Calculated properties

Task: estimate the r²SCAN result for Ga2CS (I-42d, tetragonal).
Answer: lowest Γ-point phonon frequency excluding acoustic modes (imaginary reported as negative) 117.4 cm^-1, average ε∞ 7.265, directionally averaged long-wavelength refractive index 2.695 and birefringence (ne − no) -0.094

Q: What does MACE-MPA-0 (machine-learned potential) give for Hf2La2O7 (C2/m, monoclinic)?
A: The average volume per atom is 18.4 Å³ per atom.

Q: What does r2SCAN+D3(BJ) give for CaRaBaSO6 (F-43m, cubic)?
A: The enthalpy of formation is -2.43 eV per atom.

Task: estimate the GGA-PBEsol result for InAlCdO4 (Imma, orthorhombic).
Answer: CBM effective mass 0.22 m_e

Q: What does r²SCAN give for Lu3InS6 (R3)?
A: The calculated Eg (direct) is 2.528 eV.

Task: estimate the rMS-RPBEl result for InCu2Zr (Fm-3m, cubic).
Answer: electronic DOS in a window of about ±0.2 eV centered on the Fermi energy 0.325 states/eV per atom and ⟨vF⟩ 7.115 10⁵ m/s

Q: What does optB88-vdW give for Cu2O (Pn-3m) (remark: without LO-TO splitting)?
A: The top zone-centre optical mode is 626 cm^-1.
Experiment gives Cu2O (Pn-3m) a highest zone-centre phonon of 605 cm⁻¹ (cuprite, single crystal, infrared reflectance with Kramers-Kronig transformation).

Task: estimate the HSE06 result for AlAgSe2O8 (C2/m, monoclinic).
Answer: calculated Eg 3.89 eV